CsVN2 (Fd-3m) | r2SCAN+D3(BJ)-ATM+SOC | volume 18 Å³ per atom
Be3N2 (P63/mmc) | PBEsol+D3(BJ) | volume 7 Å³ per atom; vs experiment: Be3N2 (Ia-3): volume 6.75 Å³/atom (diffraction)
Cd2Si2PSbAs2 (C2) | r2SCAN+D4+SOC | volume 24 Å³ per atom
titanium ditelluride (P63mc), +1.5% biaxial strain in the (0001) plane | HSE06+D3(BJ) | volume 25 Å³ per atom; vs experiment: unstrained TiTe2 (P-3m1): volume 26.76 Å³/atom (diffraction)
HP3-silicon disulfide, -4.5% uniaxial strain along [001] | PET-MAD-S 1.6 (machine-learned potential) | volume 22 Å³ per atom; vs experiment: unstrained SiS2 (I-42d): volume 21.34 Å³/atom (diffraction)
Rh4Co (C2/m) | DFT (PBEsol) | volume 13 Å³ per atom
Os3As2 (P-3m1) | MS-B86bl | volume 15 Å³ per atom
InAl4N2As3 (R3m) | r2SCAN meta-GGA | volume 19 Å³ per atom
CdIn2PbO6 (R3) | r2SCAN+rVV10 | volume 13 Å³ per atom
NbNi (P4/mmm) | PET-OMat-S (machine-learned potential) | volume 14 Å³ per atom
TaNbMo3 (I4mm) | HSE06 hybrid DFT | volume 16 Å³ per atom
Y6WO12 (R-3), +1.2% uniaxial strain along [0001] | PET-MAD-S 1.6 (machine-learned potential) | volume 14 Å³ per atom; vs experiment: unstrained Y6WO12 (R-3): volume 13.48 Å³/atom (diffraction)
BaAuSi2P3 (P21/m) | r2SCAN meta-GGA | volume 24 Å³ per atom
MoIrZn (P4mm) | DFT (PBEsol) | volume 14 Å³ per atom
Fe2Al3Ga (C2), -1% biaxial strain in the (001) plane | r2SCAN meta-GGA | volume 12 Å³ per atom
Nb8Mn (I4/mmm) | r2SCAN meta-GGA | volume 17 Å³ per atom
Ba2SrO3 (Immm), -3% uniaxial strain along [010] | SevenNet-0 (machine-learned potential) | volume 20 Å³ per atom
Zr3MoRu2Si3 (Amm2) | DFT (PBEsol) | volume 16 Å³ per atom
BaRh2GaAs (I4mm), +1% biaxial strain in the (100) plane | HSE06 hybrid DFT | volume 21 Å³ per atom
Na2HgBrCl3 (Amm2) | r2SCAN meta-GGA | volume 26 Å³ per atom
HfTaAu (P4/nmm) | GAM | volume 19 Å³ per atom
SnGeSi4 (P3m1), at 2 GPa | TM | volume 22 Å³ per atom
Ga5PAs3Sb (Imm2) | PET-OMat-S (machine-learned potential) | volume 24 Å³ per atom
GaAl2As3 (C222) | WC | volume 23 Å³ per atom
LaMnAsO6 (P312) | r2SCAN+rVV10 | volume 12 Å³ per atom
Sc6YGaO12 (R-3) | DFT (PBEsol) | volume 12 Å³ per atom
In2GaPSb2 (Cm) | HSE06 hybrid DFT | volume 30 Å³ per atom
Pb2Zn2S3Se (P3m1) | WC | volume 26 Å³ per atom
CdSiN2 (R-3m) | DFT (PBEsol) | volume 15 Å³ per atom
CdBeZn2O4 (I-42m) | PBE0 | volume 11 Å³ per atom
alpha-cadmium diphosphide, -2.4% biaxial strain in the (001) plane | HSE06 hybrid DFT | volume 23 Å³ per atom; vs experiment: unstrained CdP2 (Pna21): volume 23.07 Å³/atom (diffraction)
δ′-niobium mononitride, -0.5% biaxial strain in the (11-20) plane | DFT-LDA | volume 10 Å³ per atom; vs experiment: unstrained NbN (P63/mmc): volume 10.55 Å³/atom (diffraction)